Simulation summary

Task: estimate the DFT (r2SCAN) result for LiCu2Sn (P6_3/mmc).
Answer: mean Bader basin volume (Li) 3.4 Å³, mean Bader basin volume (Cu) 16.2 Å³ and mean Bader basin volume (Sn) 24.1 Å³

Task: estimate the DFT (r2SCAN) result for Li2UZrO6 (R3).
Answer: nearest neighbours (Li–O) 1.98 Å, nearest neighbours (U–O) 2.07 Å and nearest neighbours (Zr–O) 2.08 Å

Task: estimate the DFT (r2SCAN) result for Al3O4F (Cc).
Answer: bulk over shear modulus 1.65, longitudinal sound speed 9.84 km/s, transverse sound speed 5.70 km/s, mean sound speed 6.32 km/s, Debye temperature 907 K and minimum lattice thermal conductivity 2.7 W/(m K)

Task: estimate the r²SCAN+rVV10 result for Ba5Ag2N2 (C2/m).
Answer: mean interband ε2 from 800 to 2500 nm 13

Task: estimate the DFT (r2SCAN) result for KCoAu3(CN)6 (P312).
Answer: volume 18.3 Å³/atom
Measurements on KCoAu3(CN)6 (P312) find a volume of 18.54 Å³/atom (diffraction).

Q: What does r²SCAN+U give for BiMn2PaO8 (I-4m2)?
A: The electron mass (in the ab plane) is 9.6 m_e and the electron mass (along c) is 9.8 m_e.

Task: estimate the DFT (r2SCAN) result for LiSr2Nb3O10 (C2).
Answer: formation energy -3.04 eV/atom

Q: What does DFT (r2SCAN) give for TlSrLaCuO5 (P4mm)?
A: The mean spins with what they induce (Cu) is 0.60 μB.

Task: estimate the DFT (r2SCAN) result for Sn2AsP (R-3m).
Answer: nearest neighbours (Sn–P) 2.80 Å and nearest neighbours (Sn–As) 2.86 Å

Task: estimate the DFT (r2SCAN) result for LaHfPt2Al (I-4m2).
Answer: electrons per atom (filled shells, Pt 5d) 8.9, band centre from the Fermi level (filled shells, Pt 5d) -3.97 eV, electrons per atom (filled shells, Al 3p) 2.3 and band centre from the Fermi level (filled shells, Al 3p) -3.07 eV

Q: What does r²SCAN shifted to the HSE06 gap + spin-orbit coupling give for Tl2PbCl2F2 (I4/mmm)?
A: The onset of direct absorption at 1 per μm is 3.12 eV, the calculated onset above band gap is 0.02 eV, the onset of direct absorption at 10 per μm is 3.79 eV, the direct absorption at 589 nm is 0.00 per μm and the efficiency of an ideal solar cell 0.5 μm thick by direct absorption is 3.2 %.

Task: estimate the DFT (r2SCAN) result for CaCuO2 (P2_1/c).
Answer: formation energy -1.99 eV/atom

Task: estimate the r²SCAN+rVV10 result for KTaSe3 (P6_3mc).
Answer: reflectance (450 nm) 32 %, reflectance (550 nm) 43 %, reflectance (633 nm) 38 % and reflectance (650 nm) 37 %

Task: estimate the DFT (r2SCAN) result for AlPO4 (C2).
Answer: electrons per atom (filled shells, Al 3p) 0.7, band centre from the valence band top (filled shells, Al 3p) -4.31 eV, electrons per atom (filled shells, P 3p) 1.1, band centre from the valence band top (filled shells, P 3p) -5.13 eV, electrons per atom (filled shells, O 2p) 5.1 and band centre from the valence band top (filled shells, O 2p) -2.64 eV

Q: What does r²SCAN+U give for Mn3B7O13Cl (F-43c)?
A: The field gradient Vzz (Mn) is 11.4 ×10²¹ V/m², the field gradient's asymmetry (Mn) is 0.00, the quadrupole coupling size (Mn) is 91.0 MHz, the highest NQR line (Mn) is 27.3 MHz and the field gradient Vzz (Cl) is 0.00 ×10²¹ V/m².

Task: estimate the DFT (r2SCAN) result for Mg2ZrCu (P4mm).
Answer: resistivity times mean free path along worst axis 15.8 ×10⁻¹⁶ Ω m² and spin polarisation of current -5 %